WRuN2 in P3m1
functional: PET-OMat-S (machine-learned potential)
cell volume per atom: 12 Å3/atom

TlSc3C in Pm-3m
functional: DFT-LDA
cell volume per atom: 18 Å3/atom

tungsten
functional: rSCAN
cell volume per atom: 16 Å3/atom
expt.: volume = 15.85 Å³/atom (298 K, diffraction)

ZnCd2S2Se in P3m1
functional: Stillinger-Weber (force field)
cell volume per atom: 24 Å3/atom

In8AsPSb6 in Imm2, -0.75% strain applied along the [100] axis
functional: r2SCAN meta-GGA
cell volume per atom: 33 Å3/atom

AlGaAsSb in R3m
functional: GGA-PBEsol
cell volume per atom: 26 Å3/atom

Co2PtNi2 in R3m, +3.6% biaxial strain in the (11-20) plane
functional: SevenNet-l3i5 (machine-learned potential)
cell volume per atom: 13 Å3/atom

ZnCaAsI in Pmm2
functional: PBE+SOC
cell volume per atom: 36 Å3/atom

Fe2Si3 in P-4c2
functional: PET-OMAD-S (machine-learned potential)
cell volume per atom: 12 Å3/atom

Cu4Fe in R-3m
functional: GGA-PBE
cell volume per atom: 12 Å3/atom

B2 RuTa in Pm-3m
functional: DFT-LDA
cell volume per atom: 15 Å3/atom
expt.: volume = 16.19 Å³/atom (diffraction)

ZrTaSe3Te in P3m1
functional: rev-vdW-DF2
cell volume per atom: 25 Å3/atom

ordered InP0.75As0.25 in Cm
functional: MACE-MPA-0 (machine-learned potential)
cell volume per atom: 27 Å3/atom

BiLiTeO6 in Imma, +1% (001) biaxial strain
functional: GGA-PBEsol
cell volume per atom: 16 Å3/atom

HgPb2S3 in Immm
functional: PET-OMat-S (machine-learned potential)
cell volume per atom: 25 Å3/atom

alpha-silicon nitride, -1.5% (10-10) biaxial strain
functional: SevenNet-0 (machine-learned potential)
cell volume per atom: 10 Å3/atom
expt.: unstrained Si3N4 (P31c): volume = 10.49 Å³/atom (diffraction)

SnSi2 in P3m1, -2.4% biaxial strain in the (0001) plane
functional: GGA-PBE
cell volume per atom: 24 Å3/atom

ordered Cd0.2Hg0.8Se in I-4m2
functional: GGA-PBE
cell volume per atom: 31 Å3/atom

Al3N2P in P3m1
functional: GGA-PBEsol
cell volume per atom: 13 Å3/atom

cubic BaTiO3 in Pm-3m, +1.2% biaxial strain in the (111) plane
functional: PET-OMat-S (machine-learned potential)
cell volume per atom: 13 Å3/atom
expt.: unstrained BaTiO3 (Pm-3m): volume = 12.86 Å³/atom (diffraction)

Ni3Pd3FeMn in P-4m2, -2.4% (100) biaxial strain
functional: PET-OMat-S (machine-learned potential)
cell volume per atom: 13 Å3/atom

NiNbB2 in Pnma
functional: GGA-PBE
cell volume per atom: 10 Å3/atom

W2Ag in Fmmm, +1.5% uniaxial strain along [100]
functional: PET-OMAD-S (machine-learned potential)
cell volume per atom: 16 Å3/atom

elpasolite ScLiK2F6 in Fm-3m, P = 6 GPa
functional: GGA-PBE
cell volume per atom: 13 Å3/atom